Simulation summary

monoclinic W2MoS3Se3 (space group Cm, monoclinic)
functional: DD-RSH-CAM+SOC
calculated smallest direct gap: 1.853 eV

tetragonal MgPt2Ga (space group I4/mmm, tetragonal)
functional: PBEsol
remark: without LO-TO splitting
ω_max(Γ): 308 1/cm

Hg4STe3 (space group Cm)
functional: optB88-vdW
enthalpy of formation: -0.21 eV/atom

rhombohedral SrSnF6 (space group R-3m, rhombohedral)
functional: HSE06
wavenumber of the lowest-lying optical phonon at the Brillouin zone centre (negative if imaginary): -45.78 1/cm

rhombohedral HgPb3Se3Te (space group R3m, rhombohedral)
functional: PET-OMAD-S (machine-learned potential)
volume per atom: 30.5 A^3/atom

rhombohedral Y6BiO12 (space group R-3, rhombohedral), (11-20)-plane biaxial strain: -4.5%, cell clamped out of plane
functional: HSE06
electronic density of states near the Fermi level (within about 0.4 eV): 0.303 states/eV per atom
total energy per atom referenced to zero strain: 65.07 meV per atom
half-trace of the in-plane stress tensor (compression negative): -18.95 GPa

CdAl2Se4 (space group Cccm)
functional: HSE06
volume per atom: 24.3 A^3/atom
expt.: CdAl2Se4 (I-4): volume 25.20 Å³/atom (diffraction)

orthorhombic Ca3CdO4 (space group Cmmm, orthorhombic)
functional: r2SCAN
static k value: 14.7

trigonal Cu3Ir4Ge2 (space group P-3m1, trigonal)
functional: PBEsol
volume per atom: 13.1 A^3/atom

rhombohedral Mg2Zn5Te7 (space group R3m, rhombohedral)
functional: PBEsol
volume per atom: 29.4 A^3/atom

triclinic Au2InScSe3S (space group P1, triclinic)
functional: PBEsol
elastic-constant Debye temperature TD: 157.8 K

Y2ScInN4 (space group P4/mmm), -0.5% biaxial strain in the (001) plane
functional: HSE06
calculated band gap Eg: 0.80 eV

tetragonal SrTaPt (space group P4/nmm, tetragonal)
functional: LDA
volume per atom: 24.3 A^3/atom

trigonal Cs6OPo2 (space group P-3m1, trigonal)
functional: r2SCAN+D3(BJ)
static k value: 9.8

triclinic AsP3 (space group P1, triclinic)
functional: HSE06+D3(BJ)
calculated band gap Eg: 0.00 eV

tetragonal Pd4Se (space group P-42_1c, tetragonal), -2% (001) biaxial strain
functional: PBEsol
electronic density of states near the Fermi level (within about 0.2 eV): 0.442 states/eV per atom
total energy per atom referenced to zero strain: 5.670 meV per atom
half-trace of the in-plane stress tensor (compression negative): -2.794 GPa